Calculated properties

Crystal, Symmetry, System, measured, Functional, Remark, Result
double perovskite Sr₂TbRuO₆, -, -, "ordered moment 4.98 μB (powder, for Tb, 10 K, neutron diffraction)", r2SCAN meta-GGA, 4f moments left out, largest atomic moment 1.61 μB; magnetisation 0.00 T; lead of parallel spins over the best other order -35 meV per magnetic atom
AgP₃Se₆, No. 146, -, -, r²SCAN+rVV10, -, density 4.73 g/cm³; energy above competing phases 19 meV/atom; cohesive energy 3.07 eV/atom
LiGaSi₂O₆, No. 5, -, -, r2SCAN meta-GGA, -, density 2.29 g/cm³; energy above competing phases 69 meV/atom; cohesive energy 5.73 eV/atom
Ru₂BeSi, No. 225, -, -, GGA-PBE, -, energy of formation -0.53 eV per atom
Ce3BiO4Cl4, Pmm2, -, -, r²SCAN+U, -, calculated least direct gap 1.51 eV
LaCu₂Ge₂, No. 139, -, -, r2SCAN meta-GGA, -, energy of formation -0.60 eV per atom
Na₃AlAs₂, No. 72, -, -, r²SCAN+rVV10, -, bulk modulus 26 GPa
YNiAl3, Pnma, -, -, r2SCAN meta-GGA, -, volume 17.4 Å³ per atom
Ba₃Ho₄O₉, No. 146, -, volume 16.86 Å³/atom (diffraction), r2SCAN meta-GGA, -, volume 16.8 Å³ per atom
FeF₃, No. 4, -, -, r²SCAN+U, -, net moment 0.00 μB per atom
YPaPt2, Fm-3m, -, -, r2SCAN meta-GGA, -, net moment 0.27 μB per atom
Cu2Ni3O8, C2/m, -, -, r2SCAN meta-GGA, -, net moment 0.00 μB per atom
AlP₃O₉, No. 96, nonmagnetic calculation, "AlP3O9 (P21/c): volume 13.98 Å³/atom (296 K, diffraction)", r²SCAN+rVV10, -, volume 16.0 Å³ per atom
Mg₂HgF₆, No. 146, -, -, HSE06 hybrid DFT, -, calculated band gap 5.12 eV
BaLaCo₄As₄, No. 123, -, -, r2SCAN meta-GGA, -, density 7.24 g/cm³; energy above competing phases 36 meV/atom; cohesive energy 4.32 eV/atom; states at Fermi level 0.55 per eV per atom
EuPt₄B, No. 191, -, -, r2SCAN meta-GGA, -, largest atomic moment 6.68 μB; magnetisation 0.79 T; size of the spin polarisation at Fermi level 64 %; lead of parallel spins over the best other order 5 meV per magnetic atom
Nb₃Cl₇, No. 8, -, -, HSE06 hybrid DFT, -, calculated least direct gap 1.08 eV
Y(OH)Se, P21/m, no spin, -, r²SCAN+rVV10, -, volume 16.5 Å³ per atom
Cu₂MgTe₂, No. 166, -, -, r²SCAN+rVV10, -, energy of formation -0.31 eV per atom
Lu₂CoCrO₆, No. 14, -, -, r²SCAN+U, -, shear modulus 108 GPa; Young's modulus 276 GPa
Na2MgC4, P42/nmc, -, -, GGA-PBEsol, -, net moment 0.00 μB per atom
avogadrite (KBF₄), No. 62, -, volume 13.90 Å³/atom (diffraction), r2SCAN meta-GGA, -, volume 13.4 Å³ per atom
AgPd2Br5, Fdd2, no spin, -, r²SCAN+rVV10, -, volume 26.8 Å³ per atom
Th₃Pt₃Bi₄, No. 220, -, -, r2SCAN meta-GGA, -, volume 25.8 Å³ per atom
Cs₂AuP, No. 63, -, -, r²SCAN+rVV10, -, density 6.08 g/cm³; energy above competing phases -47 meV/atom; cohesive energy 2.82 eV/atom
ScCoSb, No. 62, nonmagnetic calculation, -, r2SCAN meta-GGA, -, energy of formation -0.59 eV per atom
KPbF₃, No. 148, -, -, PBE0, -, calculated least direct gap 6.43 eV; density 4.96 g/cm³; energy above competing phases -16 meV/atom
cotunnite-type ZrO2, Pnma, -, -, GGA-PBE, -, net moment 0.00 μB per atom
Na4CoS4, P-421c, -, -, r2SCAN meta-GGA, -, largest atomic moment 2.73 μB; magnetisation 0.00 T
Y(SeO₃)F, No. 11, -, -, HSE06 hybrid DFT, -, net moment 0.00 μB per atom
NdZn₃P₃, No. 194, -, -, GGA-PBE, -, volume 20.4 Å³ per atom
TlSbSe₂, No. 14, -, -, r²SCAN+rVV10, -, density 6.64 g/cm³; cohesive energy 2.99 eV/atom